| Crystal | Space group | System | Functional | Remark | Result | expt. |
|---|---|---|---|---|---|---|
| TlMgBiI₆ | P312 | - | MACE-MPA-0 (machine-learned potential) | - | C44 4.10 GPa; VRH Poisson's ratio 0.319; polycrystalline longitudinal elastic wave velocity vl 1.905 km/s; isotropic aggregate VS 0.982 km/s; Debye characteristic temperature from elastic data 91.04 K | - |
| Co4Fe3Ni | P-4m2 | at 3 GPa | HSE06 | - | magnetization M 2.06 μB per atom | - |
| L12 TiPt₃ | Pm-3m | -1% uniaxial strain along [001] | optB88-vdW | - | mean density of states in a window of roughly ±0.2 eV centred on EF 0.541 states/eV per atom; average Fermi velocity 2.217 10⁵ m/s; E_strain 0.987 meV per atom; σ (uniaxial, tension positive) -2.069 GPa | - |
| Mn₂Zn₃Al₃ | Pmmm | - | MS-B86bl | - | calculated band-gap energy 0.00 eV | - |
| Cr3C2 | Cmcm | +2% biaxial strain in the (001) plane | HSE06 | - | mean atomic volume 8.8 Å³/atom | unstrained Cr3C2 (Pnma): volume 9.02 Å³/atom (diffraction) |
| C₉H₃BCl₄F₂N₂ | P-1 | at 1.5 GPa | HISS | - | calculated smallest valence-to-conduction band gap at the same k-point 2.240 eV | - |
| Ti₂ZrSe₅Te | P3m1 | +3% biaxial strain in the (0001) plane | r²SCAN | doubtful: the average over energy may be far from the value at the Fermi level itself, and can even change the other way | mean density of states in a window of roughly ±0.2 eV centred on EF 0.224 states/eV per atom | - |
| TaW₂Pt | Fm-3m | - | PBEsol+SOC | - | mean density of states in a window of roughly ±0.2 eV centred on EF 1.338 states/eV per atom | - |